Calculated properties

When Ba2Sb2O5 [No. 14] is calculated with WC (remark: doubtful: it includes the strain energy of another functional's geometry), the E_f is -2.09 eV atom⁻¹.

We ran LDA on Hf2CoRu3Si4 [No. 21] (remark: doubtful: it includes the strain energy of another functional's geometry) and found that its E_f is -0.73 eV atom⁻¹.

When Ag3In3PbSb [No. 6] is calculated with revPBE (remark: doubtful: it includes the strain energy of another functional's geometry), the E_f is 0.05 eV atom⁻¹.

When α-Bi2Pd (starting from the C2/m structure) is calculated with LDA (remark: doubtful: it includes the strain energy of another functional's geometry), the E_f is -0.25 eV atom⁻¹.

We ran r²SCAN on delta′-NbN [No. 194] (starting model isostructural with NiAs) and found that its E_f is -1.18 eV atom⁻¹. In the lab, NbN (phase not stated) shows a formation enthalpy of -59 kcal/mol (298 K).

We ran SevenNet-l3i5 (machine-learned potential) on ZrTiO4 [P21] and found that its E_f is -3.14 eV atom⁻¹. In experiments on ZrTiO4 (alloy, Pbcn), the formation enthalpy is -2024 kJ/mol (298 K, oxide-melt solution calorimetry).

When TaWMoP3 [Amm2] is calculated with PET-OMat-S (machine-learned potential), the E_f is -0.66 eV atom⁻¹.

We ran PBE+U on LiRh3Co2O8 [No. 160] and found that its E_f is -1.39 eV atom⁻¹.

When GaBPSb [No. 160] is calculated with PET-OMAD-S (machine-learned potential), the E_f is -0.05 eV atom⁻¹.

We ran LAK on CoCuAl5 [No. 8] (remark: doubtful: it includes the strain energy of another functional's geometry) and found that its E_f is -0.12 eV atom⁻¹.

We ran rVV10 on InAl4AsSb4 [No. 160] (remark: doubtful: it includes the strain energy of another functional's geometry) and found that its E_f is -0.19 eV atom⁻¹.

We ran PBE on AuSb3 [No. 123] and found that its E_f is 0.14 eV atom⁻¹.

When L11 NiCu is calculated with PBEsol, the E_f is 0.01 eV atom⁻¹.

We ran PBEsol on BeTe3 [No. 113] and found that its E_f is 0.21 eV atom⁻¹.

We ran SevenNet-0 (machine-learned potential) on CoIrRu2CuAl5 [No. 6] and found that its E_f is -0.71 eV atom⁻¹.

When SrSnZr2O6 [No. 25] is calculated with PW91 (remark: doubtful: it includes the strain energy of another functional's geometry), the E_f is -2.95 eV atom⁻¹.